hybrid DFT (HSE06) gives BaSiTe3 (C2/m, #12) a calculated direct band gap of 1.701 eV.
DFT (PBEsol) gives Ti2TaBi (P4/mmm, #123) a min. optical phonon freq. at Γ (imag. as negative) of 102.1 cm⁻¹.
DFT (r2SCAN) predicts that ScSb2O4Cl (P4/mmm, #123) has a min. optical phonon freq. at Γ (imag. as negative) of 71.99 cm⁻¹, a Tr(κL)/3 at 300 K of 4.593 W/(m·K), a κL perpendicular to c at 300 K of 6.075 W/(m·K), a lattice thermal conductivity in the c direction at 300 K of 1.629 W/(m·K) and a lattice thermal conductivity (κxx + κyy + κzz)/3 at 300 K with one isotope per element of 4.614 W/(m·K).
When TiSe (phase not stated) is measured, the formation enthalpy is -222 kJ/mol (298.15 K, provisional value, uncertainty 42 kJ/mol, phase homogeneity range uncertain, calorimetry). DFT (r2SCAN) gives TiSe (Pnma, #62) a formation energy from the elements of -1.27 eV atom⁻¹.
DFT (PBEsol) predicts that KNaTiWN4 (I-4, #82) has a direction-averaged hole mass mh (harmonic mean) of 1.242 m_e, a Voigt–Reuss–Hill shear modulus of 30.07 GPa, a Young's modulus E in the Hill approximation of 77.13 GPa, a stiffness matrix element C11 of 119.4 GPa, a stiffness matrix element C12 of 31.80 GPa and a stiffness matrix element C13 of 41.87 GPa.
In the lab, unstrained NiTiO3 (trigonal, R-3) shows an ordered moment of 2.2 μB (for Ni, 4.2 K). SCAN+rVV10 predicts that ilmenite NiTiO3 (under uniaxial strain of -1.5% in the [0001] direction, other dimensions fixed) (remark: not the ground state) has a largest atomic spin magnetic moment of 1.659 μ_B.
hybrid DFT (HSE06) gives MgYAu2 (P63/mmc) (remark: doubtful: it includes the strain energy of another functional's geometry) a formation energy from the elements of -0.80 eV atom⁻¹.
hybrid DFT (HSE06) gives HfZrTi2P2 (I4mm) a density of states N(E) averaged over approximately EF ± 0.2 eV of 0.334 states/eV per atom.
In experiments on GaP0.5As0.5 (alloy, F-43m), the band gap is 2.0 eV (300 K). GW (G0W0 from PBEsol) predicts that ordered GaP0.5As0.5 (P2_1/m, #11) has a calculated band gap of 0.89 eV.
DFT (r2SCAN) predicts that Al2GeO (I-42d) has a density of states N(E) averaged over approximately EF ± 0.2 eV of 0.056 states/eV per atom.
hybrid DFT (HSE06) predicts that Ti6PdPt (Pm-3, #200) has a S-wave velocity of the polycrystalline material of 2.563 km s⁻¹ and a Debye temperature from elastic wave velocities of 342.0 K.
When unstrained PbSe (rocksalt, Fm-3m) is measured, the smallest direct gap is 0.29 eV (300 K, direct). rVV10 gives rock-salt PbSe (Fm-3m, #225) (+1% biaxial strain parallel to (110)) a calculated direct band gap of 0.387 eV.